Simulation summary

1. AlGaInAs3 (P3m1, no. 156), neutral As-on-In antisite defect (AsIn), 24-atom cell, from the pure elements: PBE formation energy 1.33 eV
2. hcp ruthenium metal(11-20) surface (P63/mmc, no. 194), 9.5 Å film: LDA (remark: doubtful: it includes the strain energy of another functional's geometry) surface energy 4.10 J/m2
3. PbBr2 (lead dibromide) (Cmce, no. 64), freestanding sheet, 3 layers: rev-vdW-DF2 electron affinity 4.49 eV
4. Hf4C3N (Pm-3m, no. 221), neutral missing C atom (VC), 32-atom cell, from the pure elements: PBE formation energy 1.51 eV
5. mullite-type Al4Bi2O9, neutral missing O atom (VO) (site 3 of 4), 30-atom cell: r2SCAN mean outward shift of the defect site's first shell of neighbours -0.042 Å, largest shift of a host atom 0.418 Å
6. Ga3In5Ir4 (P-43m, no. 215), Ga-site Cd (CdGa), 1 in 6: vdW-DF-C09 density of states within about 0.4 eV of the Fermi level 0.427 states/eV per atom
7. Si6GeC5 (P31m, no. 157), neutral H interstitial (H_i), 36-atom cell: LDA (remark: doubtful: the moment doesn't fit the electron count, so bands are partly filled on this k-mesh) calculated widest gap near the Fermi level 0.662 eV, calculated gap between filled and empty levels 0.000 eV
8. Ga3P2As(11-20) surface (P3m1, no. 156), 7.8 Å film: PBEsol surface energy 0.78 J/m2
9. delta-Ni2Al3(0001) surface, 14.6 Å film: PBEsol surface energy 1.86 J/m2
10. thortveitite-type scandium pyrosilicate: PBE lattice constant a 6.558 Å, lattice constant b 8.589 Å, lattice constant c 4.737 Å [observed: a = 6.503, b = 8.498, c = 4.682 Å (structure refinement, on the paper's own axes)]
11. Sb2Te3 (antimony tritelluride) (R-3m, no. 166), freestanding sheet, 2 layers: PBEsol+D3(BJ) electron affinity 4.14 eV
12. IrAlNb6 (Pm-3, no. 200): PET-OMat-S (machine-learned potential) bulk modulus 177 GPa
13. Sn3Si2GeO12 (P2, no. 3): PBEsol+D3(BJ) (remark: doubtful: it includes the strain energy of another functional's geometry) formation energy -1.97 eV/atom
14. rutile titania, Ti-site vanadium, 1 in 8: PBEsol lattice constant a 4.596 Å, lattice constant c 2.933 Å, mean distance from the doped site to its 6 nearest neighbours 1.941 Å, change in volume per atom -0.240 %
15. Zn6SSe3Te2 (P3m1, no. 156), neutral missing Te atom (VTe) (site 2 of 2), 36-atom cell: PBE mean outward shift of the defect site's first shell of neighbours -0.203 Å, largest shift of a host atom 0.803 Å
16. R8 Si (R-3), (10-10) surface, 8.9 Å film, hydrogen-capped: PW91 electron affinity 3.96 eV
17. WGeSi(110) surface (I4mm, no. 107), 9.2 Å film: PET-OMAD-S (machine-learned potential) surface energy 1.94 J/m2
18. ScYN2(110) surface (P4/mmm, no. 123), 4.7 Å film: r2SCAN (remark: doubtful: it includes the strain energy of another functional's geometry) surface energy 1.03 J/m2
19. ZnGeCl6 (C2, no. 5): rev-vdW-DF2 volume 23.2 Å³/atom
20. hcp copper(10-10) surface (P63/mmc, no. 194), 10.9 Å film: r2SCAN work function 4.70 eV [observed: Cu (fcc, Fm-3m): work function 4.65 eV (polycrystal, photoelectric)]
21. Ga6TaY (I4mm, no. 107): PBE formation energy -0.30 eV/atom
22. WNbS4 (Cm, no. 8), freestanding sheet, 1 layer: optB88-vdW calculated band gap 0.00 eV
23. AlGaInN3(001) surface (P21, no. 4), 14.6 Å film: HSE06@PBE electron affinity 3.97 eV
24. AlBAsSb(11-20) surface (R3m, no. 160), 3.9 Å film: revPBE (remark: doubtful: it includes the strain energy of another functional's geometry) surface energy 0.48 J/m2